Simulation summary

When RuIr8 (I4/mmm) is calculated with DFT (r2SCAN), the E_form is 0.0 eV atom⁻¹.
We ran DFT (r2SCAN) on WC-type TaC and found that its cell volume per atom is 12 Å^3/atom. Measurements on TaC (Fm-3m) find a volume of 11.04 Å³/atom (diffraction).
When Ga12SbAs2P9 (P31m, No. 157) is calculated with r2SCAN+rVV10, the ρ is 4.55 g/cc, the energy above the lowest-energy combination of other phases is 32 meV/atom and the cohesive energy (E_coh) is 3.66 eV atom⁻¹.
We ran hybrid DFT (HSE06) on monoclinic HfO2 (P21/c, No. 14) and found that its calculated min. direct gap is 5.79 eV, its ρ is 10.08 g/cc and its energy above the lowest-energy combination of other phases is -378 meV/atom. Measurements on it find a smallest direct gap of 5.61 eV (monoclinic, powder, 300 K, diffuse reflectance) and a density of 10.108 g/cm³ (monoclinic, baddeleyite type, 298 K, X-ray density).
When the Li2Mo3Se4 (001) surface (P-1, No. 2) is calculated with DFT (r2SCAN), the surface energy γ is 0.4 J/m².
When the ScS (10-10) surface (P63/mmc, No. 194) is calculated with PET-MAD, on structures that it relaxed and DFT didn't (remark: on (10−10), next to Sc), the NH3 dissociation final-state energy EFS (adjacent fragments, ML potential energies and geometries) is -3.26 eV.
When Mg2SiO4 (Fd-3m, No. 227) is calculated with G0W0@r2SCAN, the calculated smallest direct gap from G0W0 with spin-orbit coupling is 8.66 eV and the calculated offset of the smallest direct gap above the band gap in G0W0 with SOC is 0.02 eV.
We ran r2SCAN+U+rVV10 on the Cu7Al2O10 (001) surface (P-1, No. 2) and found that its valence band maximum below the vacuum level is 5.8 eV.
We ran r2SCAN+rVV10 on HgCd2Se3 (Cc, No. 9) and found that its K0 is 54 GPa.
When AcNbO4 (Pnma, No. 62) is calculated with hybrid DFT (HSE06), the calculated energy band gap is 4.6 eV.
When Ca3Mg3Te2O12 (Ia-3d, No. 230) is calculated with DFT (r2SCAN), the magnetization M is 0.0 μB per atom.
When Ru2Ir3Sb5Te5 (Pc, No. 7) is calculated with r2SCAN+rVV10, the calculated min. direct gap is 0.46 eV.
We ran r2SCAN+rVV10 on TiV5C3 (C2/m, No. 12) and found that its E_form is -0.6 eV atom⁻¹.
We ran DFT-LDA on SrZn3Al2 (Cmmm, No. 65) and found that its magnetization M is 0.0 μB per atom.
We ran DFT (r2SCAN) on Ca2Bi2Mg2O9 (P-3c1, No. 165) and found that its modulus of rigidity (G) is 56 GPa and its Young's modulus is 145 GPa.
We ran DFT (r2SCAN) on BaTmCuS3 (Pnma, No. 62) (remark: 4f moments left out) and found that its magnetization M is 0.0 μB per atom.
When Sn2GeMo3O12 (Pnma, No. 62) is calculated with DFT (r2SCAN), the fraction of the Wulff shape covered by the predominant {hkl} family is 77 % and the ECS flatness is 1.15.
We ran hybrid DFT (HSE06) on ordered Ga0.5Al0.5As (Pna21, No. 33) and found that its calculated min. direct gap is 1.98 eV and its calculated SOC-corrected band gap is 1.86 eV.
When Co2TeO6 (P42/mnm, No. 136) is calculated with r2SCAN+U, the K0 is 244 GPa.
We ran DFT (r2SCAN) on Y3BiN2 (Immm, No. 71) and found that its E_form is -1.6 eV atom⁻¹.
When B15C24N13 (P-6, No. 174) is calculated with hybrid DFT (HSE06), the calculated min. direct gap is 0.99 eV.
When CaY6Mn5O18 (P1, No. 1) is calculated with r2SCAN+U, the E_form is -3.1 eV atom⁻¹.
We ran hybrid DFT (HSE06) on V2Mo2O11 (P1) and found that its calculated min. direct gap is 2.56 eV and its calculated SOC-corrected band gap is 2.53 eV.
We ran DFT (r2SCAN) on the Hf5Ta3N12 (0001) surface (R-3, No. 148) and found that its surface energy γ is 1.4 J/m².
We ran DFT (r2SCAN) on the Cr2GeO6 (110) surface (P42/mnm, No. 136) and found that its surface energy γ is 1.0 J/m².
We ran r2SCAN+rVV10 on the (110) surface of Ga(SO4)F (C2/c) (remark: about 1.2 eV less on a face of like energy) and found that its ionisation potential from a semi-local functional is 10.38 eV and its semilocal EA is 5.04 eV.
When the (10-10) surface of CaZrSb2 (P-3m1) is calculated with DFT (r2SCAN), the surface energy γ is 0.7 J/m².
When Pd4Pt5Bi (I4/mmm, No. 139) is calculated with r2SCAN+rVV10, the magnetization M is 0.0 μB per atom.
When Pd2AuAs6 (Pca21) is calculated with DFT (r2SCAN), the K0 is 115 GPa.
We ran DFT (r2SCAN) on YBiAl2O6 (P21/m, No. 11) and found that its magnetization M is 0.0 μB per atom.
When FeB3 (P-1, No. 2) (NSP calculation) is calculated with DFT (r2SCAN), the cell volume per atom is 7 Å^3/atom.
When a (10-11)-oriented surface of Ca4Al6O12(O2) (R3m, No. 160) is calculated with DFT (r2SCAN) (remark: perhaps lowered by a distortion), the surface energy γ is 1.4 J/m².